Task: estimate the DFT-PBEsol result for a Ca-on-Ba substitution in BaSrTi₂O₆ (BST 50/50) in Cm, No. 8 (1 out of 4) (remark: doubtful: the cells may differ in a second way, such as a distortion that only some of them made, so their differences needn't come from the stated change).
Answer: computed widest DOS gap near the Fermi level E_F 1.904 eV and computed gap between the highest occupied and lowest unoccupied levels 1.904 eV
As measured, Ba0.5Sr0.5TiO3 (alloy, Pm-3m) has an optical gap of 3.96 eV (film).

Q: What does MACE-MPA-0 (machine-learned potential) give for alpha-cristobalite-like carbon dioxide?
A: The volume per atom is 8 A^3/atom.
In the lab, CO2 (Pa-3) shows a volume of 14.82 Å³/atom (150 K, diffraction).

Q: What does DFT-PBEsol give for HfW in Pm-3m, No. 221?
A: The volume per atom is 18 A^3/atom.

Task: estimate the SevenNet-l3i5 (machine-learned potential) result for neutral antisite Fe on the Co sublattice in Co₃Fe in Pm-3m, No. 221 (supercell size: 32 atoms, chemical potential limit: Fe-rich).
Answer: formation energy -0.2 eV

Task: estimate the DFT (r2SCAN) result for PbSeSnTe(11-20) surface in R3m, No. 160 (8.8 Å thick layer).
Answer: ionization energy 4.7 eV

Task: estimate the DFT-PBEsol result for a neutral Lu vacancy in LaLuO3 in P-3m1 (30-atom cell).
Answer: mean radial shift ⟨Δr⟩ of the defect's first neighbours (negative if inward) 0.211 Å and maximum atomic displacement in the host lattice 0.398 Å

Task: estimate the MS2 result for the (100) surface of Au3Bi in Pmmn (11.6 Å film) (remark: doubtful: it includes the strain energy of another functional's geometry).
Answer: surface energy γ 0.9 J/m^2

Q: What does DFT (LDA) give for a Hf-on-As substitution (next to 3 Se and 3 Te) in As₃SbSe₃Te₃ in P1, No. 1 (1 out of 9)?
A: The computed gap between the highest occupied and lowest unoccupied levels is 0.000 eV.